1. La4YGa5 [P4/mmm]: PET-MAD-S 1.6 (machine-learned potential) (remark: doubtful: it relaxed to a cell whose proportions differ from the given one's by over 8%) heat of formation -0.62 eV per atom
2. Zn2SiO4 [I-42m]: SCAN (remark: doubtful: it includes the strain energy of another functional's geometry) heat of formation -2.27 eV per atom; vs expt.: Zn2SiO4 (R-3): formation enthalpy = -1636.7 kJ/mol (298 K)
3. Co3Cu [R-3m]: AM05 (remark: doubtful: it includes the strain energy of another functional's geometry) heat of formation 0.08 eV per atom
4. ordered Al0.625In0.375Sb0.5As0.5 [Cm]: SCAN (remark: doubtful: it includes the strain energy of another functional's geometry) heat of formation -0.15 eV per atom
5. Ta5W4Ru [P4/mmm]: SevenNet-0 (machine-learned potential) heat of formation -0.23 eV per atom
6. Ni6TiSi2Ge2 [Amm2]: r²SCAN heat of formation -0.48 eV per atom
7. Sn2Te5 [C2/m]: PET-MAD-S 1.6 (machine-learned potential) heat of formation -0.10 eV per atom
8. K2InTiCl6 [R-3]: vdW-DF heat of formation -2.06 eV per atom
9. ordered HfTaTe0.5Se0.5 [Imma]: r2SCAN-L (remark: doubtful: it includes the strain energy of another functional's geometry) heat of formation -0.64 eV per atom
10. Si3C2 [Imm2]: LDA heat of formation -0.02 eV per atom
11. Ca2GaGeAs [P21/m]: HSE06 (remark: doubtful: it includes the strain energy of another functional's geometry) heat of formation -0.75 eV per atom
12. Cu3Au-type TaIr3: HSE06 (remark: doubtful: it includes the strain energy of another functional's geometry) heat of formation -0.87 eV per atom
13. B2 ZrCo: r²SCAN (remark: not the ground state) heat of formation -0.35 eV per atom; vs expt.: formation enthalpy = -71.6 kJ/mol (298 K, direct synthesis calorimetry)
14. Cu2ZnPbS4 [Pmn21]: WC heat of formation -0.42 eV per atom
15. V3CrAl2C2 [P3m1]: LDA (remark: doubtful: it includes the strain energy of another functional's geometry) heat of formation -0.49 eV per atom
16. W4S6TeSe [Pm]: r2SCAN+rVV10 (remark: doubtful: it includes the strain energy of another functional's geometry) heat of formation -0.78 eV per atom
17. Mg2ZnO3 [P2/m]: PBEsol+D3(BJ) (remark: doubtful: it includes the strain energy of another functional's geometry) heat of formation -2.39 eV per atom
18. Mo5Ag [P2/m]: HSE06 (remark: doubtful: it includes the strain energy of another functional's geometry) heat of formation 0.29 eV per atom
19. TaNb2WTe8 [Imm2]: rVV10 heat of formation -0.23 eV per atom
20. Pb3O4 [Pbam]: r²SCAN heat of formation -1.17 eV per atom; vs expt.: Pb3O4 (P42/mbc): formation enthalpy = -1.0718 eV/atom (298 K)
21. MgCdTe2 [I-42d]: MACE-MPA-0 (machine-learned potential) heat of formation -0.69 eV per atom
22. PrCo2Si2 [I4/mmm]: r²SCAN (remark: doubtful: it includes the strain energy of another functional's geometry) heat of formation -0.70 eV per atom
23. SnGeSiC7 [Cm]: r²SCAN heat of formation 0.71 eV per atom
24. MgYPt2 [Fm-3m]: mBEEF (remark: doubtful: it includes the strain energy of another functional's geometry) heat of formation -1.08 eV per atom
25. Sr4AgAu3Bi4 [P-43m]: SevenNet-l3i5 (machine-learned potential) heat of formation -0.68 eV per atom
26. Co5Cu2 [R-3m]: LDA (remark: doubtful: it includes the strain energy of another functional's geometry) heat of formation 0.10 eV per atom
27. AgRhAl4Cu4 [P4/m]: PET-MAD-S 1.6 (machine-learned potential) heat of formation -0.39 eV per atom
28. BaIrP [Cmce]: PET-OMat-S (machine-learned potential) heat of formation -0.94 eV per atom
29. W2MoCrC4 [P-62m]: r²SCAN heat of formation 0.01 eV per atom
30. ordered Hf0.75Ti0.25TaSi [Amm2]: MACE-MPA-0 (machine-learned potential) heat of formation -0.63 eV per atom
31. BaPbF6 [R-3]: HSE06 heat of formation -2.81 eV per atom
32. Lu3ScH4O4Se4 [Cm]: HSE06 heat of formation -2.06 eV per atom